DFT results

| Crystal | Space group | measured | Theory | Result |
|---|---|---|---|---|
| AgUF₆ (silver uranium fluoride) | P4₂/mcm | - | HSE | formation energy -3.2 eV/atom |
| copper monoiodide | Pmm2 | CuI (sphalerite, F-43m): band gap 2.95 eV (298 K, direct) | HSE | theoretical band gap 1.1 eV |
| GeAsH | P2₁3 | - | r²SCAN+rVV10 | volume 18 Å³/atom |
| Y₂Ir₃Si₅ (yttrium iridium silicide) | Ibam | - | GGA-PBEsol | volume 16 Å³/atom |
| Rh₃IrAl₄ intermetallic | Im-3m | - | r²SCAN | volume 13 Å³/atom |
| anti-Ruddlesden-Popper Ca4Sb2O | I4/mmm | - | r²SCAN | formation energy -1.9 eV/atom |
| PuO2(OH)2·4H2O | P1 | - | r²SCAN+rVV10 | formation energy -1.4 eV/atom |
| Ac2MgO4 | Cmce | - | HSE | volume 15 Å³/atom |
| ScCN₂F | Pmmm | - | HSE | theoretical least direct gap 4.06 eV |
| lithium gallium disulfide | I-42d | LiGaS2 (Pna21): band gap 4.15 eV | G0W0 with the Bethe-Salpeter equation (from r²SCAN) | theoretical optical gap by G0W0 and the Bethe-Salpeter equation 4.64 eV; energy of the lowest direct exciton by G0W0 and the Bethe-Salpeter equation 4.64 eV; theoretical binding energy of the exciton that the optical gap counts 0.24 eV |
| MnCoGa₄ intermetallic | P4₂/mmc | - | r²SCAN | volume 15 Å³/atom |
| Li₂ZrS₃ (lithium zirconium sulfide) | P2₁/m | - | GGA-PBE | volume 18 Å³/atom |
| YScSe₃ (yttrium scandium selenide) | P6₃/mmc | - | r²SCAN+rVV10 | density 4.45 g/cm³; energy above competing phases 152 meV/atom; cohesive energy 5.27 eV/atom |
| lanthanum cobaltate | Pnma | LaCoO3 (R-3c): band gap 0.3 eV (at an unstated temperature, by optical conductivity) | HSE | theoretical least direct gap 2.66 eV |
| LiCaAuGe (lithium calcium gold germanide) | F-43m | - | r²SCAN | volume 19 Å³/atom |
| Na₂Zn intermetallic | I4/mmm | - | r²SCAN | formation energy 0.1 eV/atom |
| AlCrVO7 | P-1 | - | r²SCAN | volume 13 Å³/atom |
| Be₂MnO₃ (beryllium manganese oxide) | Cmc2₁ | - | r²SCAN+U+rVV10 | density 3.95 g/cm³; energy above competing phases 45 meV/atom |
| Cs₂InGaBr₆ (cesium indium gallium bromide) | Fm-3m | - | HSE | theoretical least direct gap 2.11 eV |
| perovskite-type Rh₃GdB | - | saturation moment per atom 1.374 μB (cubic perovskite, ceramic, 2 K, isothermal magnetisation) | GGA-PBE | largest atomic moment 6.95 μB; magnetisation 0.00 T; size of the spin polarisation at Fermi level 0.0 %; lead of parallel spins over the best other order -1 meV per magnetic atom |
| rocksalt strontium monoxide | - | density 4.99 g/cm³ (rock salt, 300 K, X-ray density), cohesive energy 239.8 kcal/mol (atomization energy per formula unit) | r²SCAN | density 5.01 g/cm³; energy above competing phases -830 meV/atom; cohesive energy 5.29 eV/atom |
| cubic sodium tetraselenoantimonate | - | volume 26.38 Å³/atom (diffraction) | GGA-PBE | volume 27 Å³/atom |
| sodium thiochromite | P6₃mc | - | GGA-PBE | magnetic moment 0.0 μB/atom |
| Na₃Lu₂Cl₉ (sodium lutetium chloride) | P1 | - | r²SCAN+rVV10 | formation energy -2.4 eV/atom |
| NiThS (nickel thorium sulfide) | P6₃/mmc | - | r²SCAN | magnetic moment 0.0 μB/atom |
| FeOs₂O₆ (iron osmium oxide) | P4₂/mnm | - | r²SCAN | largest atomic moment 3.65 μB; magnetisation 0.00 T; size of the spin polarisation at Fermi level 0.0 %; lead of parallel spins over the best other order -64 meV per magnetic atom |
| lithium orthotitanate | Fmm2 | - | r²SCANh | magnetic moment 0.0 μB/atom |
| Ca5Sn3H | I4/mcm | - | r²SCAN+rVV10 | formation energy -0.8 eV/atom |
| CsK₂CoF₆ (cesium potassium cobalt fluoride) | P-1 | - | r²SCAN+U | density 3.69 g/cm³; energy above competing phases 7 meV/atom |
| Mn₂K₃As₂F₁₃ | C2/m | - | r²SCAN+U | largest atomic moment 4.20 μB; magnetisation 0.00 T; lead of parallel spins over the best other order -23 meV per magnetic atom |
| β-bismuth(I) iodide | - | - | r²SCAN+D3 | magnetic moment 0.0 μB/atom |
| Ta₄MoSb₂ (tantalum molybdenum antimonide) | I4/mmm | - | r²SCAN | volume 19 Å³/atom |